DFT results

HSE06 predicts that Zn5CdS6 (P-4m2, No. 115) has a calculated bandgap energy of 3.00 eV.
HISS gives ZnAgAu2 (P4/mmm, No. 123) (at p = 12 GPa) a calculated bandgap energy of 0.00 eV.
HSE06 gives Sr2CN2ClBr (Cm) a calculated bandgap energy of 5.33 eV.
AM05 gives K2PtS2 (Immm) a calculated bandgap energy of 1.19 eV.
HSE06 gives ordered Ge0.125Si0.875 (I-42m, No. 121) a calculated bandgap energy of 1.08 eV.
OFR2 predicts that ZnFe6Ge (P4/mmm, No. 123) (+0.8% equibiaxial strain in (001)) has a calculated bandgap energy of 0.00 eV.
B3PW91 gives Rb2GeF4Br2 (I4/mmm, No. 139) (+1.5% equibiaxial strain in (100)) a calculated bandgap energy of 5.65 eV.
PBEsol predicts that SnCd3SSe3 (R3m) (at 0.5 GPa) has a calculated bandgap energy of 0.00 eV.
PBEsol0 predicts that AlB2N3 (Cm, No. 8) ((001) biaxial strain, ε_∥ = +2%, ε_⊥ = 0) has a calculated bandgap energy of 4.64 eV.
GLLB-SC predicts that HgBe3Te4 (P-43m, No. 215) (-1.5% equibiaxial strain in (110)) has a calculated bandgap energy of 1.48 eV.
GW (G₀W₀@r2SCAN) gives InAlSe2 (C2/c) a calculated bandgap energy of 1.29 eV.
HSE06 predicts that WNbHfC2 (R3m, No. 160) has a calculated bandgap energy of 0.00 eV.
r2SCAN predicts that PdSe2 (Pbca, No. 61) (uniaxial strain ∥ [100]: +1%) has a calculated bandgap energy of 0.00 eV. In the lab, PdSe2 (orthorhombic, Pbca) shows a band gap of 0.4 eV (polycrystal, thermal gap, p-type).
rev-vdW-DF2 predicts that Au2ScYGe2 (P3m1, No. 156) (+0.8% equibiaxial strain in (0001)) has a calculated bandgap energy of 0.00 eV.
DD-r2SCANH gives TeSeO4 (Pmc21, No. 26) a calculated bandgap energy of 5.58 eV.
r2SCAN+rVV10 gives NiMg2N2 (C2/m, No. 12) (+1.5% equibiaxial strain in (001)) a calculated bandgap energy of 0.00 eV.
HSE06 gives double perovskite HoBa2SbO6 (-4.5% equibiaxial strain in (001)) (remark: not the ground state) a calculated bandgap energy of 5.43 eV.
r2SCAN gives GaAuCa2 (Fm-3m, No. 225) a calculated bandgap energy of 0.00 eV.
PBEsol predicts that In2Ge2Ga2TeSe5 (Amm2, No. 38) has a calculated bandgap energy of 0.00 eV.
WC gives InNi3 (Pm-3m, No. 221) (uniaxial strain ∥ [001]: +1.2%) a calculated bandgap energy of 0.00 eV. Measurements on unstrained InNi3 (P63/mmc) find a band gap of 0 eV (a metal, no gap).
optB88-vdW gives Zn3Al (C2/m) (-2% biaxial strain in the (010) plane) a calculated bandgap energy of 0.00 eV.
HISS gives MnRb2I4 (I4/mmm, No. 139) a calculated bandgap energy of 4.10 eV.
HSE06 gives AlSiS (R-3m, No. 166) a calculated bandgap energy of 1.53 eV.
HSE06+D3 gives orthorhombic Sb2Se3 ((010) biaxial strain, ε_∥ = -3%, ε_⊥ = 0) a calculated bandgap energy of 1.28 eV. In experiments on unstrained Sb2Se3 (Pnma), the band gap is 1.2 eV (300 K).